formula; symmetry; system; functional; remark; result; expt.
FeSb2; Pa-3; -; rVV10; -; atomic volume 22.4 Å^3/atom; FeSb2 (Pnnm): volume 20.32 Å³/atom (diffraction)
BiSb3Se2Te4; -; two-dimensional (2D) nanosheet, +1% uniaxial strain along a shortest lattice vector, other dimensions held; PET-MAD-S 1.6 (machine-learned potential); -; "energy relative to the unstrained structure 0.534 meV per atom; uniaxial stress as force per unit width (positive for tension) 0.547 N/m"; -
YScAlN3 (yttrium scandium aluminum nitride); Imm2; -; DFT-r2SCAN; -; "a-axis lattice constant 3.152 Å; unit cell dimension b 4.659 Å; unit-cell parameter c 9.499 Å; crystal density 4.830 g cm⁻³; mean NN distance 2.157 Å"; -
Rb3TaO8 (rubidium tantalum oxide); I-42m; -; DFT-PBE; doubtful: it includes the strain energy of another functional's geometry; formation energy per atom -1.41 eV per atom; -
BiSbTe3; -; two-dimensional (2D) nanosheet; r²SCAN+D3(BJ); -; computed direct band gap 1.187 eV; -
Sr2ZrPbO6 (strontium zirconium lead oxide); P4/mmm; -; DFT-PBEsol; -; formation energy per atom -2.53 eV per atom; -
HfTe2 (hafnium telluride); P-3m1; at 4 GPa; PBE+D3(BJ); -; "a-axis lattice constant 3.768 Å; unit-cell parameter c 6.339 Å; crystal density 9.242 g cm⁻³; mean NN distance 2.833 Å; shortest Hf nearest-neighbour distance 2.833 Å; maximum first-shell bond length around hafnium 2.833 Å"; HfTe2 (P-3m1) at ambient pressure: a = 3.951, c = 6.658 Å
ordered W0.5Mo0.5Te2; P-6m2; -; rev-vdW-DF2; -; bulk modulus K 40 GPa; -